rev-vdW-DF2 predicts that a two-dimensional crystal of orthorhombic GeSe (1-layer-thick film) has an E$_{vac}$ − E$_{VBM}$ of 4.67 eV. As measured, GeSe (orthorhombic layered, Pnma) has an ionisation energy of 5.48 eV (XPS). PBE+D3(BJ) predicts that a two-dimensional crystal of Bi$_{2}$Sb$_{2}$S$_{3}$Te$_{3}$ in Cm, monoclinic (2 layers thick) (remark: doubtful) has an E$_{vac}$ − E$_{VBM}$ of 5.81 eV. HSE03 predicts that a two-dimensional crystal of InGaSSe in R3m, rhombohedral (1-layer-thick film) has an E$_{vac}$ − E$_{VBM}$ of 6.26 eV. HSE06+D3(BJ) gives Hg$_{3}$STe$_{2}$(11$\bar{2}$0) surface in P3m1, trigonal (8.9 Å thin film) (remark: doubtful: the cells may differ in a second way, such as a distortion that only some of them made, so their differences needn't come from the stated change) an E$_{vac}$ − E$_{VBM}$ of 5.52 eV. r²SCAN+D3(BJ) gives a two-dimensional crystal of SnF$_{4}$ in I4/mmm, tetragonal (4 layers thick) an E$_{vac}$ − E$_{VBM}$ of 11.30 eV. DFT (LDA) predicts that a two-dimensional crystal of α-SnSe (4 layers thick) has an E$_{vac}$ − E$_{VBM}$ of 4.54 eV. When SnSe (orthorhombic (GeS-type, Pnma)) is measured, the ionisation energy is 4.92 eV ((100) face, XPS secondary cut-off). DFT-PBEsol gives SnS$_{2}$(001) surface in Fd$\bar{3}$m, cubic (7.8 Å thin film) an E$_{vac}$ − E$_{VBM}$ of 5.99 eV. Measurements on SnS2 (2H polytype, hexagonal layered, P-3m1) find an ionisation energy of 6.44 eV (single crystal, (001) face, 300 K, XPS valence band and secondary electron cut-off). DFT-PBE predicts that the (110) surface plane of schiavinatoite (BNbO$_{4}$) (8.9 Å thin film) has an E$_{vac}$ − E$_{VBM}$ of 7.86 eV. LAK gives In$_{2}$GaAlAs$_{4}$(010) surface in Cm, monoclinic (8.4 Å thin film) an E$_{vac}$ − E$_{VBM}$ of 5.35 eV. r²SCAN+rVV10 gives a two-dimensional crystal of PbSnO$_{2}$ in P4/nmm, tetragonal (1-layer-thick film) (remark: doubtful) an E$_{vac}$ − E$_{VBM}$ of 5.99 eV. optB88-vdW gives a two-dimensional crystal of CdTeMoO$_{6}$ in P$\bar{4}$2$_{1}$m, tetragonal (1-layer-thick film) an E$_{vac}$ − E$_{VBM}$ of 8.31 eV. HSE06@PBE predicts that NaLaO$_{2}$(11$\bar{2}$0) surface in R$\bar{3}$m, rhombohedral (5.4 Å thin film) has an E$_{vac}$ − E$_{VBM}$ of 4.44 eV. rev-vdW-DF2 predicts that a sheet of β-MgCl2 in P-3m1 (2 layers) has an E$_{vac}$ − E$_{VBM}$ of 8.31 eV. revPBE predicts that 3C-SiC(110) surface in F$\bar{4}$3m, cubic (13.9 Å slab, dangling bonds saturated with H) has an E$_{vac}$ − E$_{VBM}$ of 5.02 eV. HSE06@PBE predicts that SiGe(010) surface in Imm2, orthorhombic (7.9 Å slab, dangling bonds saturated with H) has an E$_{vac}$ − E$_{VBM}$ of 4.92 eV. DFT (LDA) predicts that a two-dimensional crystal of SnGeS$_{4}$ in P2/m, monoclinic (1-layer-thick film) has an E$_{vac}$ − E$_{VBM}$ of 6.55 eV.